DFT results

formula & space group & case & theory & remark & result & expt. \\
\hline
Ag2VPO6 & No. 12 & (100) biaxial strain, ε = +2% & HLE17 & - & harmonic average of the effective mass of holes over crystal directions 3.885 m_e & - \\
C12H12N2Te2 & P-1 & at 2 GPa & r2SCAN+D3(BJ) & - & harmonic average of the effective mass of holes over crystal directions 0.927 m_e & - \\
Ag4SiGeS6 & Cm & at 4 GPa & r²SCAN & - & harmonic average of the effective mass of holes over crystal directions 0.901 m_e & - \\
MgHgCdS3 & No. 156 & - & DFT-LDA & - & harmonic average of the effective mass of holes over crystal directions 0.328 m_e & - \\
wurtzite zinc telluride & - & +3% (11-20) biaxial strain, out-of-plane dimension fixed & TASK & - & harmonic average of the effective mass of holes over crystal directions 0.333 m_e & unstrained ZnTe (zinc blende, F-43m): hole mass = 0.6 m_e (single value) \\
TeOBr4 & No. 87 & - & HSE & doubtful & harmonic average of the effective mass of holes over crystal directions 1.927 m_e & - \\
NaSr2Pb2B3N6 & No. 69 & - & rev-vdW-DF2 & doubtful & harmonic average of the effective mass of holes over crystal directions 0.561 m_e & - \\
hexagonal lithium peroxide & No. 194 & -1.5% strain applied along the [1-100] axis & GGA-PBEsol & - & harmonic average of the effective mass of holes over crystal directions 2.590 m_e; median ħω of optical transitions 9.291 eV; elastic strain energy 1.061 meV per atom; uniaxial stress (tension positive) -2.359 GPa & - \\
Pb4SnSe2Te3 & No. 44 & - & WC & doubtful & harmonic average of the effective mass of holes over crystal directions 0.098 m_e & - \\
KTaO3 (potassium tantalate) & No. 221 & (110) biaxial strain, ε = -1% & GGA-PBEsol & doubtful & harmonic average of the effective mass of holes over crystal directions 1.433 m_e & - \\
CS2 (carbon disulfide) & No. 136 & under 1 GPa & DFT-LDA & doubtful & harmonic average of the effective mass of holes over crystal directions 0.739 m_e & - \\
Mg3CdZn3O7 & No. 160 & (0001) biaxial strain, ε = +1.2% & r²SCAN & - & harmonic average of the effective mass of holes over crystal directions 0.793 m_e; elastic strain energy 2.497 meV per atom; mean in-plane normal stress in the tension-positive convention 2.767 GPa & - \\
C3H12GaN & R3m & at 2 GPa & DFT-LDA & doubtful & harmonic average of the effective mass of holes over crystal directions 1.293 m_e & - \\
SrGeN2O8 & No. 12 & - & GGA-PBEsol & doubtful & harmonic average of the effective mass of holes over crystal directions 2.036 m_e & - \\
Sb4S3Se2Te & No. 156 & - & r2SCAN+D3(BJ) & - & harmonic average of the effective mass of holes over crystal directions 1.246 m_e & - \\
LiLuTe2 & R-3m & - & r²SCAN & - & harmonic average of the effective mass of holes over crystal directions 0.382 m_e & - \\
WSe2 & P-6m2 & at 8 GPa & r2SCAN+D3(BJ) & - & harmonic average of the effective mass of holes over crystal directions 1.006 m_e & WSe2 (monolayer, P63/mmc): hole mass = 0.45 m_e (monolayer, temperature dependence of Shubnikov-de Haas oscillation amplitude) \\
CuBiO2 & P21/m & - & PBEsol+U+D3 & - & harmonic average of the effective mass of holes over crystal directions 1.272 m_e & - \\
SrHfS3 & Cmcm & - & GGA-PBEsol & - & harmonic average of the effective mass of holes over crystal directions 0.572 m_e & - \\
BaPb2Te3 & No. 164 & (0001) biaxial strain, ε = +0.5% & GLLB-SC & - & harmonic average of the effective mass of holes over crystal directions 0.371 m_e & - \\
C4H3P3 & No. 7 & - & r2SCAN+D4 & - & harmonic average of the effective mass of holes over crystal directions 2.025 m_e & - \\
Mo3WTe8 & No. 44 & (010) biaxial strain, ε = +1.5% & r2SCAN+rVV10 & - & harmonic average of the effective mass of holes over crystal directions 1.202 m_e; elastic strain energy 5.258 meV per atom; mean in-plane normal stress in the tension-positive convention 2.220 GPa & - \\
Sr2HfPtO6 & No. 12 & under 5 GPa & SOGGA & doubtful & harmonic average of the effective mass of holes over crystal directions 2.829 m_e & - \\
ScO2 (scandium dioxide) & No. 12 & (001) biaxial strain, ε = +2.4% & r2SCAN+D3(BJ) & - & harmonic average of the effective mass of holes over crystal directions 1.607 m_e; elastic strain energy 11.13 meV per atom; mean in-plane normal stress in the tension-positive convention 6.805 GPa & - \\